{"compound": "iron diarsenide (FeAs₂)", "space_group": "Pnnm", "system": "at 2 GPa", "method": "DFT-PBEsol", "volume [Å^3/atom]": 14.5, "expt.": "FeAs2 (Pnnm) at ambient pressure: volume = 15.19 Å³/atom (diffraction)"}
{"compound": "IrCuZn₄", "space_group": "P4/mmm", "method": "r²SCAN+rVV10", "volume [Å^3/atom]": 16.0}
{"compound": "Au2P2Se3S", "space_group": "P1", "method": "rVV10", "volume [Å^3/atom]": 24.1}
{"compound": "CaPtPb2O6", "space_group": "Cmmm", "system": "at 5 GPa", "method": "DFT (r2SCAN)", "volume [Å^3/atom]": 13.6}